formula  space group  case  theory  V/N [Å3/atom]  measured
YSi2  Fm-3m, No. 225  -  PET-MAD-S 1.6 (machine-learned potential)  24  YSi2 (P6/mmm): volume 17.53 Å³/atom (diffraction)
GaBN2  P3m1, No. 156  biaxially strained by +2% in the (0001) plane  PBEsol  9  -
Ba2Sc2O5  P2_1/c, No. 14  -  r2SCAN  22  -
Sr2Ca2AsBiO  I4mm, No. 107  -  PBEsol  26  -
Mg4BC  P3m1, No. 156  -  r2SCAN  15  -
Fe4Ti3Si  Im-3m  -  PBEsol  12  -
Zr3TiAs4  P3m1  at 2.5 GPa  r2SCAN  19  -
Cu3AsSe4  Pm, No. 6  -  PBEsol  21  -
Mn4N  Pm-3m  -  LDA  10  volume 11.57 Å³/atom (diffraction)
Al4GaNP4  Imm2, No. 44  [001] axis strained uniaxially by +1%  r2SCAN  18  -
NiGe4  P3_121, No. 152  biaxially strained by -1% in the (0001) plane  PBEsol  16  -
ZrFeRu4  F-43m, No. 216  -  GAM  16  -